Calculated properties

GeS (space group P6<sub>3</sub>/mmc); DFT-LDA; atomic volume: 18.8 Å3/atom [lab value: GeS (Pnma): volume 20.48 Å³/atom (diffraction)]
PdNi2 (space group Immm); MACE-MPA-0 (machine-learned potential) (remark: without LO-TO splitting); ω<sub>max</sub>(Γ): 215 cm-1
CuAu-I ordered In<sub>0.5</sub>Ga<sub>0.5</sub>As (space group P-4m2), at 6 GPa; HSE06 hybrid DFT; calculated electronic band gap: 1.25 eV [lab value: In0.5Ga0.5As (alloy): band gap 0.8 eV (polycrystal, 100 K, direct, n = 5e16 to 2.5e18 cm-3, photoconductivity)]
Hf<sub>3</sub>Zr<sub>3</sub>SiC<sub>2</sub>N<sub>3</sub> (space group Cm), +1.6% biaxial strain in the (001) plane, other dimensions held; DFT-LDA; electronic density of states near the Fermi level (within about 0.4 eV): 0.287 states/eV per atom